Calculated properties

When ZrPtSi (#216) is calculated with DFT-PBEsol, the Hill shear modulus is 68.90 GPa, the Young's modulus (Voigt–Reuss–Hill average) is 182.7 GPa, the c11 is 246.4 GPa, the c12 is 138.5 GPa and the c44 is 81.18 GPa. We ran DFT-r2SCAN on ReCrO3F2 (#11) and found that its computed lowest unoccupied minus highest occupied band energy on the Brillouin-zone sampling grid (can exceed the band gap, 0 if smaller than 0.1 eV) is 0.00 eV. When In2YAl3N6 (#8) ((001) in-plane biaxial strain of +1%, no out-of-plane cell relaxation) is calculated with DFT-PBEsol, the average nearest-neighbor distance ⟨dNN⟩ is 1.971 angstrom, the minimum first-shell distance around Y is 2.171 angstrom and the first-shell Y bond distance (max.) is 2.234 angstrom. We ran DFT-PBEsol on In3PSb2 (#156) and found that its ΔHf is -0.07 eV/atom. When lonsdaleite (C) (#194) (pressurized to 6 GPa) is calculated with PBEsol+D3, the electron band mass is 0.37 m₀. In experiments on C (diamond, Fd-3m) at ambient pressure, the electron mass is 0.386 m_e (single crystal, conductivity, time-resolved cyclotron resonance). When ordered TlAlS0.5Se1.5 (#156) is calculated with PBE+D3(BJ), the computed bandgap energy is 0.67 eV. We ran PBE+D3(BJ) on Sb2Se3 (#62) (uniaxial strain ε = +1.5% along [010]) and found that its first-shell Sb bond distance (max.) is 3.117 angstrom and its average strain perpendicular to the loading direction is -0.508 %. We ran PET-MAD-S 1.6 (machine-learned potential) on Li5TaO5 (#12) (uniaxial strain ε = +0.8% along [100]) and found that its E_strain is 0.300 meV/atom and its uniaxial normal stress (compression negative) is 1.238 GPa. When InGa3O6 (R3) (on the lattice of Al3InO6) is calculated with DFT-PBEsol, the computed bandgap energy is 2.75 eV. Experiment gives (In0.25Ga0.75)2O3 (alloy) a band gap of 4.55 eV (PLD film). We ran DFT-PBEsol on ilmenite-type LiNbO3 (R-3) and found that its lowest q = 0 optical phonon frequency ν_opt (minus sign if imaginary) is 169.4 1/cm, its orientationally averaged electronic relative permittivity εr,∞ is 4.505, its n_avg (long-wavelength limit, mean over directions) is 2.122 and its double refraction (ne − no) is -0.420. When LiNbO3 (R3c) is measured, the electronic permittivity is 4.5 (single crystal, at 1060 nm, square of refractive index at 1.06 um), the refractive index is 2.29 (at 600 nm) and the size of the birefringence is 0.086 (single crystal, at 633 nm). We ran DFT-r2SCAN on tetragonal Mg2TiO4 (biaxially strained by -4.5% in the (001) plane) (remark: doubtful) and found that its harmonic average of the effective mass of holes over crystal directions is 1.849 m₀. We ran DFT-PBE on rock-salt InP and found that its c44 is 27.62 GPa, its Poisson's ratio from the Hill-averaged bulk and shear moduli is 0.291, its polycrystalline P-wave velocity is 4.631 km/s, its transverse sound velocity vt of the polycrystalline aggregate is 2.513 km/s and its Debye temperature from elastic constants is 301.5 K. In experiments on InP (F-43m), the Poisson's ratio is 0.292 (isotropic average of measured elastic constants) and the longitudinal speed of sound is 5.13 km/s. In experiments on InP (cubic, F-43m), the Debye temperature is 420 K (300 K). In experiments on InP (zincblende, F-43m), the transverse speed of sound is 3.103 km/s (300 K, one of two shear modes).